When the (0001) surface of alpha-quartz SiO2 (space group P3121) (9.1 Å film) is calculated with HSE06@PBE, the ionization energy is 9.73 eV. Measurements on SiO2 (amorphous) find an ionisation energy of 9.4 eV.
We ran RPBE on a tin-on-silicon substitution (Sn_Si) (site 4 of 4) in Mo1 Si4 Ti3 (space group Pm) (with 25% tin) and found that its D(E) averaged from about 0.4 eV below to about 0.4 eV above EF is 0.635 states/eV per atom.
When the Cu1 Rh2(101) surface (space group I4/mcm) (9.1 Å slab) is calculated with PBE, the D(E) averaged from about 0.2 eV below to about 0.2 eV above EF is 1.741 states/eV per atom, the spin polarisation near the Fermi level is -1.35 % and the maximum site-projected spin moment is 0.177 Bohr magnetons.
We ran r2SCAN on the Ge5 Si1(010) surface (space group Imm2) (18.2 Å film with H-terminated surfaces) and found that its slab thickness between the outermost non-H nuclei is 15.86 Å and its closest contact distance among atoms other than hydrogen is 2.389 Å.
We ran r2SCAN+D3(BJ) on ordered MoSSe0.5Te0.5 (space group P3m1) and found that its a-axis length is 3.289 Å and its unit-cell edge length c is 12.96 Å.
When a neutral copper vacancy (V_Cu) in Al5 Cu1 Mo2 (space group P4/mmm) (32-atom supercell, referenced to the pure elements) is calculated with MACE-MPA-0 (machine-learned potential), the E_form is 1.42 eV.
We ran TPSS on ordered Ta0.5Nb0.5C (space group P-6m2) and found that its calculated band gap is 0.00 eV.
We ran PW91 on C1 N2 Ta3 (space group Amm2) (remark: doubtful: the average over energy may be far from the value at the Fermi level itself, and can even change the other way) and found that its D(E) averaged from about 0.4 eV below to about 0.4 eV above EF is 0.230 states/eV per atom.
We ran HSE06 on Sr2MnSnO6 (space group P-3m1) and found that its maximum site-projected spin moment is 3.023 Bohr magnetons.
We ran PBE on zinc-blende GaP (space group F-43m) and found that its modulus of rigidity (Hill average) is 52.04 GPa, its Young's modulus (Voigt–Reuss–Hill average) is 127.6 GPa, its elastic modulus C11 is 127.9 GPa, its elastic modulus C12 is 52.68 GPa, its elastic modulus C44 is 64.69 GPa and its max. Γ phonon freq. (computed cell) is 348.4 cm-1. Measurements on GaP (F-43m) find a shear modulus of 56.5 GPa, a Young's modulus of 140 GPa, a C11 of 140.5 GPa (298 K), a C12 of 62.5 GPa (cubic, single crystal) and a C44 of 70.33 GPa (single crystal, 300 K).
When the Pd1 Pt1 Si2(010) surface (space group Pmc2_1) (11.9 Å slab) is calculated with LDA, the D(E) averaged from about 0.2 eV below to about 0.2 eV above EF is 0.496 states/eV per atom.
When the (010) surface of ZnWO4 (space group P2/c) (11.6 Å film) is calculated with HSE06@PBE, the calculated Eg (direct) is 4.898 eV.
When ordered Al0.25Ga0.75P0.25As0.75 (space group Pm) is calculated with HSE06@PBE, the calculated band gap is 1.81 eV.
We ran PBE on a neutral tellurium vacancy (V_Te) (site 4 of 4) in ordered W0.75Mo0.25SeTe (space group P3m1) (36-atom supercell, referenced to the pure elements) (remark: doubtful: it includes the strain energy of another functional's geometry) and found that its E_form is 1.91 eV.
When the rutile-type CaBr2(001) surface (8.8 Å slab) is calculated with PBE, the ionization energy is 6.67 eV.
When VWSi4 (space group C2/m) is calculated with PET-OMAD-S (machine-learned potential), the minimum optical phonon frequency ω_min at the Γ point (imaginary modes negative) is 194.4 cm-1.
When an oxygen-on-nitrogen substitution (O_N) (site 2 of 4) in ordered Ba0.5Ca1.5ZnN2 (space group Amm2) (1 out of 12) is calculated with PBE, the a-axis length is 5.337 Å, the b-axis length is 5.394 Å, the unit-cell edge length c is 12.66 Å, the avg. dopant–NN distance is 1.866 Å and the volumetric strain based on volume per atom is 0.007 %.
We ran PBE on a neutral hydrogen interstitial (H_i) in ordered Si0.5Ge0.5 (space group C2/m) (simulation box of 36 atoms) and found that its greatest distance moved by any host atom is 0.444 Å.
When SnPtSe4 (space group C2/c) is calculated with PBE+D3(BJ), the avg. interlayer spacing is 5.438 Å.
We ran PBE on a copper-on-nickel substitution (Cu_Ni) (site 1 of 2) in Co1 Ni4 Si10 (space group Immm) (with 12.5% copper) and found that its D(E) averaged from about 0.4 eV below to about 0.4 eV above EF is 0.260 states/eV per atom.
We ran PBE on a neutral potassium self-interstitial (K_i) in Ga1 K2 Na1 P2 (space group C2/c) (simulation box of 24 atoms) (remark: doubtful: the moment doesn't fit the electron count, so bands are partly filled on this k-mesh) and found that its calculated max. energy gap near EF is 1.258 eV and its calculated highest occupied to lowest unoccupied eigenvalue gap is 0.000 eV.
We ran PBEsol on I substituting for Se in MnSe (space group C2/m) (under +2% of biaxial strain in the (11-20) plane, 1 in 18) and found that its substitution energy E_sub is 0.81 eV.
We ran PBEsol on the B1 Fe1(001) surface (space group Cmcm) (4.4 Å slab) and found that its surface energy is 3.48 J/m^2.
We ran PBE on the Pd1 Pt1 Si1(100) surface (space group I-4m2) (4.1 Å slab) and found that its WF is 5.12 eV.
We ran PBE+D3 on a nanosheet of monoclinic GaTe (2 layers thick) and found that its calculated band gap is 1.23 eV. In the lab, GaTe (C2/m) shows a band gap of 1.67 eV (nanostructure, 4 layers, room-temperature photoluminescence peak).
When B33 ZrNi is calculated with PBEsol, the a-axis length is 3.256 Å, the b-axis length is 9.870 Å, the unit-cell edge length c is 4.018 Å, the density is 7.711 g/cc, the average nearest-neighbor distance ⟨dNN⟩ is 2.617 Å and the shortest interatomic contact is 2.590 Å. In the lab, ZrNi (Cmcm) shows a = 3.268, c = 4.101 Å (on the paper's own axes).
We ran revPBE+D3(BJ) on the zincblende InN(110) surface (7.1 Å slab) and found that its electron affinity is 4.43 eV. In experiments on InN (P63mc), the electron affinity is 5.8 eV.
We ran HSE06 on a nanosheet of Br1 P1 Ti1 (space group P3m1) (3 layers thick) (remark: doubtful) and found that its ionization energy is 4.54 eV.
When ordered Sn0.125Ge0.125Si0.75C (space group Cm) is calculated with LAK (remark: doubtful), the electron effective mass is 0.32 m_e.
When the (10-10) surface of PbSi5C6 (space group P31m) (9.6 Å film) is calculated with LDA, the calculated band gap is 1.49 eV.
We ran PBE on a (001) film of GeO2 (about 7 Å thick, with Nb for the outermost Ge) and found that its calculated band gap is 0.00 eV.
We ran PBE on β-Sn3N4 and found that its a-axis length is 8.936 Å, its unit-cell edge length c is 3.470 Å, its density is 5.705 g/cc, its average nearest-neighbor distance ⟨dNN⟩ is 2.051 Å and its shortest interatomic contact is 2.047 Å. Experimentally, Sn3N4 (γ, spinel, Fd-3m) has a density of 7.42 g/cm³.